Computed values

AlBP<sub>2</sub> (No. 156) | GGA-PBEsol | elastic tensor component C<sub>33</sub> 303.3 GPa | elastic tensor component C<sub>44</sub> 54.47 GPa | ν (Hill average) 0.229 | estimated Vickers hardness (empirical correlation) 10.80 GPa | isotropic aggregate V<sub>P</sub> 8.807 km/s | transverse elastic wave velocity in the polycrystal 5.221 km/s
strontium gallium tin hydride SrGaSnH (No. 156) | GGA-PBEsol | elastic tensor component C<sub>33</sub> 53.54 GPa | elastic tensor component C<sub>44</sub> 32.77 GPa | ν (Hill average) 0.195 | isotropic aggregate V<sub>P</sub> 4.062 km/s | transverse elastic wave velocity in the polycrystal 2.502 km/s | Debye temperature Θ<sub>D</sub> from the average sound velocity 296.7 K
tantalum vanadium nitride TaVN (No. 129) | GGA-PBEsol | elastic tensor component C<sub>33</sub> 503.6 GPa | elastic tensor component C<sub>44</sub> 131.8 GPa | orientationally averaged unscreened plasma frequency 5.038 eV | ħω_p,ab 5.742 eV | unscreened plasma frequency along c 3.192 eV | bulk resistivity × MFP, directional mean 11.29 10⁻¹⁶ Ω m²
TiTa2Ru3 (P4/mmm) | GGA-PBEsol | elastic tensor component C<sub>33</sub> 348.9 GPa | elastic tensor component C<sub>44</sub> 90.28 GPa | orientationally averaged unscreened plasma frequency 5.546 eV | ħω_p,ab 5.412 eV | unscreened plasma frequency along c 5.804 eV | bulk resistivity × MFP, directional mean 7.552 10⁻¹⁶ Ω m²
PbSb2O6-type SrSb<sub>2</sub>O<sub>6</sub> (No. 162) | GGA-PBEsol | elastic tensor component C<sub>33</sub> 102.8 GPa | elastic tensor component C<sub>44</sub> 40.85 GPa | ν (Hill average) 0.291 | isotropic aggregate V<sub>P</sub> 5.471 km/s | transverse elastic wave velocity in the polycrystal 2.970 km/s | Debye temperature Θ<sub>D</sub> from the average sound velocity 404.0 K
PbFCl-type BaFCl | GGA-PBEsol | elastic tensor component C<sub>33</sub> 67.32 GPa | elastic tensor component C<sub>44</sub> 20.12 GPa | ν (Hill average) 0.313 | isotropic aggregate V<sub>P</sub> 4.005 km/s | transverse elastic wave velocity in the polycrystal 2.088 km/s | Debye temperature Θ<sub>D</sub> from the average sound velocity 245.4 K [experiment: C33 = 65.6 GPa (sound velocities), C44 = 20.4 GPa (sound velocities)]
intermetallic WMoCuAl<sub>5</sub> (No. 123) | r²SCAN | elastic tensor component C<sub>33</sub> 329.2 GPa | elastic tensor component C<sub>44</sub> 118.0 GPa | ν (Hill average) 0.214 | isotropic aggregate V<sub>P</sub> 6.792 km/s | transverse elastic wave velocity in the polycrystal 4.095 km/s | Debye temperature Θ<sub>D</sub> from the average sound velocity 553.1 K
strontium palladium phosphide SrPd<sub>2</sub>P<sub>2</sub> (No. 139) | GGA-PBEsol | elastic tensor component C<sub>33</sub> 203.2 GPa | elastic tensor component C<sub>44</sub> 69.31 GPa | ν (Hill average) 0.294 | isotropic aggregate V<sub>P</sub> 5.267 km/s | transverse elastic wave velocity in the polycrystal 2.847 km/s | Debye temperature Θ<sub>D</sub> from the average sound velocity 366.8 K [experiment: Debye temperature = 302 K (single crystal, calorimetric, relaxation calorimetry)]
TiNbCP (No. 123) | GGA-PBEsol | elastic tensor component C<sub>33</sub> 482.2 GPa | elastic tensor component C<sub>44</sub> 89.74 GPa | ν (Hill average) 0.244 | isotropic aggregate V<sub>P</sub> 8.117 km/s | transverse elastic wave velocity in the polycrystal 4.725 km/s | Debye temperature Θ<sub>D</sub> from the average sound velocity 664.7 K
InBN<sub>2</sub> (No. 115), -0.5% biaxial strain parallel to (001) | GGA-PBEsol | elastic tensor component C<sub>33</sub> 442.0 GPa | elastic tensor component C<sub>44</sub> 119.4 GPa | strain-induced change in total energy 0.654 meV per atom | mean biaxial stress (tension positive) -1.859 GPa | ν (Hill average) 0.281 | isotropic aggregate V<sub>P</sub> 7.638 km/s
tantalum niobium nitride TaNbN<sub>2</sub> (No. 187) | r²SCAN | elastic tensor component C<sub>33</sub> 836.8 GPa | elastic tensor component C<sub>44</sub> 239.7 GPa | ν (Hill average) 0.214 | isotropic aggregate V<sub>P</sub> 7.614 km/s | transverse elastic wave velocity in the polycrystal 4.592 km/s | Debye temperature Θ<sub>D</sub> from the average sound velocity 683.5 K
In2BP3 (I-4m2) | GGA-PBEsol | elastic tensor component C<sub>33</sub> 155.1 GPa | elastic tensor component C<sub>44</sub> 48.47 GPa | ν (Hill average) 0.298 | estimated Vickers hardness (empirical correlation) 6.057 GPa | isotropic aggregate V<sub>P</sub> 5.501 km/s | transverse elastic wave velocity in the polycrystal 2.953 km/s
L10 NiCu | GGA-PBEsol | elastic tensor component C<sub>33</sub> 250.3 GPa | elastic tensor component C<sub>44</sub> 113.0 GPa | ν (Hill average) 0.336 | isotropic aggregate V<sub>P</sub> 5.589 km/s | transverse elastic wave velocity in the polycrystal 2.778 km/s | Debye temperature Θ<sub>D</sub> from the average sound velocity 419.9 K
wurtzite GaN (P63mc), -3% uniaxial strain along [0001] | GGA-PBEsol | elastic tensor component C<sub>33</sub> 379.5 GPa | elastic tensor component C<sub>44</sub> 95.45 GPa | strain-induced change in total energy 11.79 meV per atom | ν (Hill average) 0.279 | isotropic aggregate V<sub>P</sub> 7.451 km/s | transverse elastic wave velocity in the polycrystal 4.126 km/s [experiment: unstrained GaN (P63mc): C33 = 400 GPa (298 K), longitudinal speed of sound = 7.8 km/s (from the single-crystal elastic constants), transverse speed of sound = 4.44 km/s (from the single-crystal elastic constants); unstrained GaN (wurtzite, P63mc): C44 = 105 GPa, Poisson's ratio = 0.23]
scandium gallium nitride ScGaN<sub>2</sub> (No. 160) | GGA-PBEsol | elastic tensor component C<sub>33</sub> 295.0 GPa | elastic tensor component C<sub>44</sub> 31.25 GPa | ν (Hill average) 0.349 | isotropic aggregate V<sub>P</sub> 7.058 km/s | transverse elastic wave velocity in the polycrystal 3.397 km/s | Debye temperature Θ<sub>D</sub> from the average sound velocity 486.0 K
intermetallic YCu (No. 166) | GGA-PBEsol | elastic tensor component C<sub>33</sub> 132.7 GPa | elastic tensor component C<sub>44</sub> 37.98 GPa | ν (Hill average) 0.286 | isotropic aggregate V<sub>P</sub> 4.539 km/s | transverse elastic wave velocity in the polycrystal 2.485 km/s | Debye temperature Θ<sub>D</sub> from the average sound velocity 303.5 K [experiment: YCu (Pm-3m): Poisson's ratio = 0.3 (from measured elastic constants); YCu (Pnma): Debye temperature = 260 K (calorimetric, calorimetry 2-80 K)]
hafnium titanium carbide Hf<sub>2</sub>TiC<sub>3</sub> (No. 164) | GGA-PBEsol | elastic tensor component C<sub>33</sub> 476.4 GPa | elastic tensor component C<sub>44</sub> 195.8 GPa | ν (Hill average) 0.209 | isotropic aggregate V<sub>P</sub> 6.859 km/s | transverse elastic wave velocity in the polycrystal 4.162 km/s | Debye temperature Θ<sub>D</sub> from the average sound velocity 607.2 K
scandium aluminum nitride ScAl<sub>2</sub>N<sub>3</sub> (No. 156), +2% [0001] uniaxial strain | GGA-PBEsol | elastic tensor component C<sub>33</sub> 362.3 GPa | elastic tensor component C<sub>44</sub> 22.23 GPa | strain-induced change in total energy 4.697 meV per atom | uniaxial stress σ (positive in tension) 6.595 GPa | ν (Hill average) 0.347
indium aluminum nitride InAl<sub>2</sub>N<sub>3</sub> (No. 156), -1.5% biaxial strain parallel to (0001) | GGA-PBEsol | elastic tensor component C<sub>33</sub> 408.8 GPa | elastic tensor component C<sub>44</sub> 65.28 GPa | strain-induced change in total energy 6.833 meV per atom | mean biaxial stress (tension positive) -5.976 GPa | ν (Hill average) 0.304 | isotropic aggregate V<sub>P</sub> 7.822 km/s
alpha-GeTe (R3m), +0.8% biaxial strain in the (0001) plane | GGA-PBEsol | elastic tensor component C<sub>33</sub> 56.11 GPa | elastic tensor component C<sub>44</sub> 33.80 GPa | strain-induced change in total energy 1.020 meV per atom | mean biaxial stress (tension positive) 0.788 GPa | ν (Hill average) 0.212 | isotropic aggregate V<sub>P</sub> 3.635 km/s [experiment: unstrained GeTe (R3m): Poisson's ratio = 0.27 (resonant ultrasound spectroscopy at room temperature); unstrained GeTe (rhombohedral, R3m): longitudinal speed of sound = 3.384 km/s (ceramic, 300 K, ultrasonic flaw detector)]
VZrTi2N4 (P4/mmm) | GGA-PBEsol | elastic tensor component C<sub>33</sub> 582.1 GPa | elastic tensor component C<sub>44</sub> 139.0 GPa | ν (Hill average) 0.240 | isotropic aggregate V<sub>P</sub> 9.152 km/s | transverse elastic wave velocity in the polycrystal 5.352 km/s | Debye temperature Θ<sub>D</sub> from the average sound velocity 824.1 K
BaGaSnH (P3m1) | GGA-PBEsol | elastic tensor component C<sub>33</sub> 49.48 GPa | elastic tensor component C<sub>44</sub> 34.51 GPa | ν (Hill average) 0.194 | isotropic aggregate V<sub>P</sub> 3.817 km/s | transverse elastic wave velocity in the polycrystal 2.353 km/s | Debye temperature Θ<sub>D</sub> from the average sound velocity 270.8 K
tantalum niobium nitride TaNbN (No. 129) | r²SCAN | elastic tensor component C<sub>33</sub> 401.4 GPa | elastic tensor component C<sub>44</sub> 90.91 GPa | orientationally averaged unscreened plasma frequency 5.452 eV | ħω_p,ab 6.402 eV | unscreened plasma frequency along c 2.679 eV | bulk resistivity × MFP, directional mean 9.668 10⁻¹⁶ Ω m²
zirconium tantalum niobium nitride ZrTaNb<sub>2</sub>N<sub>4</sub> (No. 99) | GGA-PBEsol | elastic tensor component C<sub>33</sub> 531.4 GPa | elastic tensor component C<sub>44</sub> 85.72 GPa | ν (Hill average) 0.316 | isotropic aggregate V<sub>P</sub> 7.087 km/s | transverse elastic wave velocity in the polycrystal 3.678 km/s | Debye temperature Θ<sub>D</sub> from the average sound velocity 554.5 K